First-principles data

When As₄Ga₅Sb (I4̄m2) is calculated with GFN1-xTB (tight binding), the volume is 25.1 Å³/atom.
We ran LDA on C₂TaTi (P4/mmm) and found that its volume is 10.3 Å³/atom.
When S₃SeSn₂ (R3̄m) (under biaxial strain of -2.4% in the (0001) plane) is calculated with r2SCAN (remark: doubtful), the relative permittivity εr (electronic contribution, averaged over directions) is 6.977 and the mean long-wavelength refractive index is 2.641.
We ran HSE06 on SSe₃Sn₄ (Pmmm) (with the lattice vectors of Pb₄SSe₃) and found that its lowest optical-branch frequency at the BZ center (negative for an imaginary mode) is -129.1 cm⁻¹.
We ran LDA on O₃S (P2₁/c) (applied [001]–[010] shear of +4.5%) and found that its theoretical smallest valence-to-conduction band gap at the same k-point is 5.398 eV.
We ran HISS on AgF₆Sb (R3̄) (P = 3 GPa) (remark: without LO-TO splitting) and found that its highest-frequency Γ mode without LO–TO splitting is 680 cm⁻¹.
We ran HSE06+D3(BJ) on F₂OSe (P1) and found that its theoretical energy gap is 5.79 eV.
When GeS (Pmn2₁) is calculated with r2SCANh, the theoretical smallest valence-to-conduction band gap at the same k-point is 1.282 eV. Experiment gives GeS (Pnma) a smallest direct gap of 1.7 eV (single crystal, 20 K, photoreflectance).